{"formula": "LiGaSSe", "sg": "I212121", "xc": "SevenNet-0 (machine-learned potential)", "shear modulus (Hill average) [GPa]": 17.09, "Young's modulus (Hill average) [GPa]": 44.03, "Poisson's ratio (Hill average)": 0.288, "longitudinal speed of sound in a polycrystal [km/s]": 4.051, "transverse speed of sound in a polycrystal [km/s]": 2.210, "elastic Debye temperature [K]": 260.8}
{"formula": "O6Si2Sn", "sg": "Ima2, no. 46", "xc": "HISS", "theoretical band gap [eV]": 6.53}
{"formula": "iron(II) sulfide", "sg": "P63/mmc, no. 194", "xc": "DFT (LDA)", "density of states within about 0.2 eV of the Fermi level [states/eV per atom]": 1.037}
{"formula": "wulfenite (lead molybdate)", "sg": "I41/a, no. 88", "xc": "r²SCAN+SOC", "volume [Å³ per atom]": 14.9, "expt.": "volume 14.90 Å³/atom (diffraction)"}
{"formula": "HgSSeZn", "sg": "Cc, no. 9", "case": "-2.4% [010] uniaxial strain", "xc": "DFT-HSE06", "theoretical band gap [eV]": 1.27}
{"formula": "RbYSnBr6", "sg": "P312", "case": "on the lattice of RbScSnBr6", "xc": "HSE03", "theoretical smallest direct gap [eV]": 4.127}
{"formula": "Al7As2Sb5", "sg": "R3m", "case": "+2% uniaxial strain along [11-20], other dimensions held", "xc": "DFT-HSE06", "lowest optical phonon at the zone centre (negative if imaginary) [cm⁻¹]": 33.72}
{"formula": "CSi3Ta8", "sg": "P422, no. 89", "xc": "DFT-HSE06", "formation energy [eV per atom]": -0.49}
{"formula": "Ba2CoI6", "sg": "C2/m, no. 12", "xc": "SCAN+rVV10", "remark": "doubtful: it includes the strain energy of another functional's geometry", "formation energy [eV per atom]": -1.63}
{"formula": "Ag2In4Y", "sg": "P4/mmm, no. 123", "xc": "PET-MAD-S 1.6 (machine-learned potential)", "remark": "without LO-TO splitting", "highest zone-center phonon [cm⁻¹]": 177}
{"formula": "Mo3Nb4Ti2", "sg": "P-3m1, no. 164", "xc": "DFT-r2SCAN", "volume [Å³ per atom]": 16.8}
{"formula": "CuSnS3", "sg": "R-3", "case": "-2.25% uniaxial strain along [0001]", "xc": "r²SCAN+D3(BJ)", "lattice constant a [Å]": 6.239, "lattice constant c [Å]": 18.13, "density [g/cm³]": 4.539, "mean distance to the nearest neighbour [Å]": 2.257, "shortest distance from Sn to its first shell of neighbours [Å]": 2.556, "longest distance from Sn to its first shell of neighbours [Å]": 2.562}